Computed values

DFT-HSE06 run on VCu2KS4 (space group #40) finished: calculated least direct gap = 2.17 eV
DFT-PBE run on AlTmF6 (space group #74) (remark: 4f levels left out) finished: calculated least direct gap = 7.60 eV
DFT-HSE06 run on CsTl2F7 (space group I4/mmm) finished: calculated least direct gap = 3.28 eV
DFT-HSE06 run on Si5P4H10 (space group P1) finished: calculated least direct gap = 4.30 eV
HSEsol run on CdLi2I4 (space group #121) finished: calculated least direct gap = 4.01 eV, density = 4.15 g/cm³, energy above competing phases = 4 meV/atom
r²SCAN+U+rVV10 run on Bi2MnGaO6 (space group Pc) finished: calculated least direct gap = 1.00 eV
DFT-HSE06 run on Li2PS3 (space group #162) finished: calculated least direct gap = 3.66 eV; vs measured: Li2PS3 (trigonal P321): band gap 3.74 eV (powder, diffuse reflectance spectroscopy)
DFT-HSE06 run on boron fluoride oxide (space group #29) finished: calculated least direct gap = 11.32 eV
DFT-HSE06 run on Ba2Mn4As2Te3 (space group I4/mmm) finished: calculated least direct gap = 1.45 eV
DFT-HSE06 run on Pb2Na2S3 (space group #199) finished: calculated least direct gap = 1.93 eV
DFT-HSE06 run on Li10N3Br (space group P-6m2) finished: calculated least direct gap = 2.81 eV
HSEsol run on ZnRbAs (space group #194) finished: calculated least direct gap = 1.00 eV, density = 4.51 g/cm³, energy above competing phases = -73 meV/atom
DFT-HSE06 run on Rb2ZrSnS4 (space group C2/c) finished: calculated least direct gap = 2.19 eV
r²SCAN+rVV10 run on thallium antimony disulfide (space group #15) finished: calculated least direct gap = 1.32 eV; vs measured: TlSbS2 (P-1): smallest direct gap 1.69 eV (300 K, reflectivity)
DFT-HSE06 run on MnLiNaO2 (space group #156) finished: calculated least direct gap = 2.94 eV
HSEsol run on cesium monoantimonide (space group #152) finished: calculated least direct gap = 1.62 eV, density = 4.37 g/cm³, energy above competing phases = 54 meV/atom; vs measured: CsSb (P212121): band gap 0.8 eV, density 4.58 g/cm³ (X-ray)